Computed values

* magnesium telluride (space group No. 131): r2SCAN+rVV10 volume per atom 34.4 Å^3/atom; vs experiment: MgTe (P63mc): volume 32.42 Å³/atom (diffraction)
* Au3IrOF4 (space group Cmme): r2SCAN+rVV10 volume per atom 15.8 Å^3/atom
* InSb4ScSr3 (space group No. 31): r2SCAN volume per atom 35.0 Å^3/atom
* ZrRuP2 (space group Pnma): r2SCAN+rVV10 volume per atom 15.8 Å^3/atom